| Crystal | Symmetry | Case | Theory | Remark | Result | experiment |
|---|---|---|---|---|---|---|
| Hf$_2$N$_2$O | P2$_1$/m, No. 11 | (010)-oriented surface, 5.1 Å thick film | HISS | - | ionization potential 4.9 eV | - |
| pyrite-type GeN$_2$ | Pa$\bar{3}$, No. 205 | nitrogen-site fluorine, 6.25% F-doped | HSE06 hybrid DFT | - | cell parameter a 4.687 Å; mean distance between the dopant and the closest atom 2.016 Å; ΔV/V (per-atom volumes) 1.919 % | - |
| Hf$_6$PdCu | C2/m, No. 12 | copper-site silver, 1/4 substitution | r2SCAN+rVV10 | - | mean density of states in a window of roughly ±0.4 eV centred on E$_F$ 0.838 states/eV per atom | - |
| CaTlBr$_3$ | - | 2D sheet | HSE06 hybrid DFT | - | calculated widest DOS gap near the Fermi level E$_F$ 4.810 eV; calculated HOMO-LUMO gap 4.810 eV | - |
| Cd3MgS4 | Cm | - | GW (G₀W₀@HSE06) | - | calculated energy gap 2.8 eV | - |
| lead dioxide | Pnma, No. 62 | (001)-oriented surface, 14.1 Å thick film | HSE06 hybrid DFT | doubtful: the cells may differ in a second way, such as a distortion that only some of them made, so their differences needn't come from the stated change | ionization potential 8.9 eV | - |
| YFBr$_2$ | - | neutral missing bromine atom in a sheet, simulation box of 36 atoms | BEEF-vdW | - | total magnetization of the cell 1 Bohr magnetons; maximum atom-resolved spin moment 0.344 Bohr magnetons | - |
| SrCaNI | R$\bar{3}$m, No. 166 | (11$\bar{2}$0)-oriented surface, 9.6 Å thick film | MS0 | - | electron affinity (EA) 2.0 eV | - |
| Li$_3$VOF$_5$ | P1, No. 1 | vanadium-site scandium, 1/4 substitution | r2SCAN+rVV10 | - | total magnetization of the cell 2 Bohr magnetons; maximum atom-resolved spin moment 0.609 Bohr magnetons | - |
| Ga$_2$AlN$_2$P | P3m1, No. 156 | gallium-site indium (next to 4 N), 1/8 substitution | MACE-MPA-0 (machine-learned potential) | - | ΔE$_{sub}$ 0.8 eV | - |
| Fe$_5$Ni$_4$Ir$_2$Ga | P1, No. 1 | - | r2SCAN meta-GGA | doubtful | mean atomic volume 12 Å³ per atom | - |
| ordered Al$_{0.75}$Ga$_{0.25}$Te$_{0.25}$Se$_{0.25}$S$_{0.5}$ | Pm, No. 6 | - | TASK | - | hole effective mass (harmonic mean over directions) 1.067 m0 | - |
| PoHgSe$_2$ | C2/m, No. 12 | 2D sheet, 1-layer slab | DFT-LDA | - | ionization potential 5.6 eV | - |
| ordered Ga$_{0.4}$Al$_{0.6}$N | C2/m, No. 12 | - | HSE06 hybrid DFT | - | calculated energy gap 3.9 eV | Ga0.4Al0.6N (alloy, wurtzite, P63mc): band gap 4.72 eV (film, 295 K, optical transmission) |
| VMo$_{11}$ | - | (001) slab, approximately 13 Å thick, {110} in cubic notation, with tungsten replacing the outermost molybdenum | DFT (PBEsol) | - | vacuum work function 4.9 eV | - |
| Ni$_8$Sb | I4/mmm, No. 139 | neutral missing nickel atom (next to 11 Ni and 1 Sb), simulation box of 27 atoms | r2SCAN meta-GGA | - | average outward relaxation of the first-neighbor shell around the defect -0.029 Å; greatest distance moved by any host atom 0.182 Å | - |
| WMo$_2$Ge$_6$ | Fmmm, No. 69 | (100)-oriented surface, 4.7 Å thick film | MACE-MPA-0 (machine-learned potential) | - | surface energy γ 1.3 J/m2 | - |
| Zr$_3$Pd$_2$In | P4/mmm, No. 123 | - | r2SCAN meta-GGA | - | mean atomic volume 20 Å³ per atom | - |
| BaLaAl$_2$Ge$_2$ | P$\bar{3}$m1, No. 164 | neutral missing aluminum atom, simulation box of 54 atoms | HSE06 hybrid DFT | doubtful: the cells may differ in a second way, such as a distortion that only some of them made, so their differences needn't come from the stated change | mean density of states in a window of roughly ±0.4 eV centred on E$_F$ 0.363 states/eV per atom | - |
| rhombohedral cadmium metastannate | - | neutral missing cadmium atom, simulation box of 40 atoms | BEEF-vdW | - | total magnetization of the cell 2 Bohr magnetons; maximum atom-resolved spin moment 0.158 Bohr magnetons | - |
| AgIBr$_2$ | C2/m, No. 12 | (100)-oriented surface, 7.4 Å thick film | r2SCAN meta-GGA | - | electron affinity (EA) 4.9 eV | - |
| V$_8$Ru | I4/mmm, No. 139 | (101)-oriented surface, 8.4 Å thick film | r2SCAN+SOC | - | vacuum work function 3.9 eV | - |
| MnCoTe2 | P-4m2 | - | HSE06 hybrid DFT | doubtful: it includes the strain energy of another functional's geometry | E$_{form}$ -0.4 eV per atom | - |
| CuGa$_2$Te$_4$ | I$\bar{4}$2m, No. 121 | neutral missing copper atom, simulation box of 35 atoms | r2SCAN meta-GGA | - | mean density of states in a window of roughly ±0.4 eV centred on E$_F$ 0.345 states/eV per atom | - |
| Na$_4$OI$_2$ | I4/mmm, No. 139 | (100)-oriented surface, 6.9 Å thick film | r2SCAN meta-GGA | - | ionization potential 4.5 eV | - |
| strontium digermanide | R$\bar{3}$m, No. 166 | (11$\bar{2}$0)-oriented surface, 8.2 Å thick film | optPBE-vdW | doubtful: it includes the strain energy of another functional's geometry | surface energy γ 0.8 J/m2 | - |
| ZrMnGa5 | P4/mmm | - | DFT (PBEsol) | - | mean density of states in a window of roughly ±0.4 eV centred on E$_F$ 0.530 states/eV per atom; spin polarization near the Fermi level -29.56 %; maximum atom-resolved spin moment 1.070 Bohr magnetons | - |
| EuCl2 | Pnma | (010) surface, 8.8 Å film | HSE06 hybrid DFT | - | calculated energy gap 3.5 eV | - |
| Ba$_2$Zn$_3$Ga$_4$Sn | P$\bar{4}$m2, No. 115 | neutral barium interstitial, 30-atom supercell, referenced to the pure elements | HSE06 hybrid DFT | doubtful: it includes the strain energy of another functional's geometry | E$_f$ 2.9 eV | - |
| Hf$_3$ZnGa$_3$ | C2/m, No. 12 | - | r2SCAN+SOC | doubtful: it includes the strain energy of another functional's geometry | E$_{form}$ -0.5 eV per atom | - |
| Sn5Ge7Si4 | P3m1 | Al substituting for Sn (next to 3 Si and 1 Sn), 1 in 15 | r2SCAN meta-GGA | - | cell parameter a 4.132 Å; lattice constant c 27.49 Å; mean distance between the dopant and its 4 nearest neighbours 2.490 Å; ΔV/V (per-atom volumes) -1.175 % | - |
| 6R-tantalum diselenide | R3m, No. 160 | tantalum-site zirconium (site 1 of 2), 1/8 substitution | mBEEF | doubtful: it includes the strain energy of another functional's geometry | ΔE$_{sub}$ -1.8 eV | - |